First-principles data

With RPA@r2SCAN, we obtain for ZrNbAl (space group P6₃/mmc) a formation energy of -0.33 eV per atom.

With evGW0@r2SCAN, we obtain for Na₂SrBiF (space group P4/mmm) a theoretical minimum direct band gap of 1.569 eV.

With TPSS, we obtain for MnCoTe (space group F-43m) (+3% uniaxial strain along [111], other dimensions held) a net spin moment of 1.33 Bohr magnetons per atom.

Calculations on Ti4CoCuAl4 (space group Amm2) with r2SCAN yield a cell volume per atom of 14.7 Å^3/atom.

Calculations on La2Rh3Ni (space group R-3m) with r2SCAN yield a cell volume per atom of 18.0 Å^3/atom.

Calculations on CaZnSi₂N₄ (space group I4̄) with evGW@r2SCAN yield a theoretical band gap of 4.70 eV.

Calculations on MgNbVO₂F₈ (space group Cm) (under uniaxial strain of +3.6% in the [100] direction) with rVV10 yield a lowest Γ-point phonon frequency excluding acoustic modes (imaginary reported as negative) of 44.18 cm-1.

With r2SCAN, we obtain for Sc₃Cu₂Zn (space group P4/mmm) a cell volume per atom of 17.5 Å^3/atom.

With LDA, we obtain for InGa₂AlP₄ (space group P4̄2m) a theoretical minimum direct band gap of 1.258 eV.

With AM05, we obtain for Fe2P-type CoNiP a density of states within about 0.2 eV of the Fermi energy of 0.685 states/eV per atom.

With PBEsol, we obtain for TiZnSb (space group P4/nmm) a density of states within about 0.2 eV of the Fermi energy of 0.960 states/eV per atom, a G_H of 31.04 GPa, a modulus of elasticity (Hill average) of 83.45 GPa, an elastic constant C11 of 128.0 GPa, an elastic constant C12 of 108.3 GPa and an elastic constant C13 of 60.88 GPa.

With r2SCAN, we obtain for Fe2Ga2Ge (space group P-3m1) (remark: not the ground state) a cell volume per atom of 14.9 Å^3/atom.

Calculations on Ni3AuIn4 (space group Im-3m) with HSE12 (remark: without LO-TO splitting) yield a maximum zone-center phonon frequency (no LO-TO splitting) of 199 cm-1.

With PBEsol+DMFT, we obtain for IrRh₂Si₂ (space group C2/m) a long-time d-shell moment in the paramagnet (maximum over sites) of 0.044 Bohr magnetons, a maximum instantaneous local moment of a d shell of 1.165 Bohr magnetons and a quasiparticle mass enhancement of 1.046.

Calculations on Y₄C₂SbP (space group P6̄m2) (in the unit cell of Sc₄C₂SbP) with HISS yield a theoretical band gap of 0.00 eV.

Calculations on ZrNbGe2Sb2 (space group P4mm) (-3% biaxial strain in the (001) plane, other dimensions held) with HSE06 yield a lowest Γ-point phonon frequency excluding acoustic modes (imaginary reported as negative) of 116.7 cm-1.

Calculations on Zr₂SnN (space group R3m) with PBEsol yield a cell volume per atom of 16.9 Å^3/atom.

With r2SCAN, we obtain for HfPd₂ (space group P6/mmm) a lowest Γ-point phonon frequency excluding acoustic modes (imaginary reported as negative) of -63.91 cm-1.

With r2SCAN, we obtain for Cd₂SSe (space group R3m) (under biaxial strain of +3% in the (0001) plane, other dimensions fixed) a strain energy per atom of 16.91 meV atom⁻¹ and a half-trace of the in-plane stress tensor (compression negative) of 3.383 GPa.

With PBEsol, we obtain for Na₂InScS₄ (space group P3̄m1) an elastic constant C13 of 24.75 GPa, an elastic constant C33 of 92.14 GPa, an elastic constant C44 of 17.75 GPa, a Voigt-Reuss-Hill Poisson ratio ν_VRH of 0.276, a speed of sound (longitudinal, polycrystalline) of 5.173 km/s and a polycrystalline transverse sound velocity of 2.879 km/s.

With MACE-MPA-0 (machine-learned potential), we obtain for Ba2AuInO4 (space group P4/mmm) a cell volume per atom of 19.1 Å^3/atom.

With HSE06, we obtain for B₂PAs (space group P4̄m2) (-1.5% (100) biaxial strain) a theoretical minimum direct band gap of 1.699 eV, a strain energy per atom of 7.554 meV atom⁻¹ and a half-trace of the in-plane stress tensor (compression negative) of -6.588 GPa.

With r2SCAN, we obtain for Mo3Ag (space group Pm-3n) (remark: without LO-TO splitting) a maximum zone-center phonon frequency (no LO-TO splitting) of 229 cm-1.

Calculations on CaHfN₂ (space group P4/nmm) with PET-MAD-S 1.6 (machine-learned potential) yield a formation energy of -1.64 eV per atom.

With PBEsol, we obtain for HfTiSi (space group P4/nmm) a bulk modulus of 148 GPa.

Calculations on Hf₃CO₂ (space group Immm) with HSE06 yield a cell volume per atom of 12.1 Å^3/atom.

In the lab, unstrained AgAlO2 (3-layer polytype, R-3m) shows a highest zone-centre phonon of 711 cm⁻¹ (powder, Raman). With PBEsol, we obtain for alpha-AgAlO₂ (-1.6% (0001) biaxial strain) (remark: without LO-TO splitting) a maximum zone-center phonon frequency (no LO-TO splitting) of 707 cm-1.

When unstrained W (β, Pm-3n) is measured, the band gap is 0 eV (a metal, no gap). Calculations on W (space group Pm3̄n) (-2.4% (110) biaxial strain) with r2SCAN yield a theoretical band gap of 0.00 eV.

Calculations on MgHg2Se2Te (space group Imm2) with PBEsol yield a bulk modulus of 46 GPa.

With PET-MAD-S 1.6 (machine-learned potential), we obtain for Lu₄SnN₂S (space group P6̄m2) a cell volume per atom of 17.7 Å^3/atom.

Calculations on AlBiS₂ (space group P2/c) with HSE06 yield a theoretical band gap of 0.00 eV.

With PBEsol, we obtain for KInSTe (space group Cc) a lowest Γ-point phonon frequency excluding acoustic modes (imaginary reported as negative) of 35.46 cm-1, a mean clamped-ion dielectric constant of 5.580 and a directionally averaged long-wavelength refractive index of 2.362.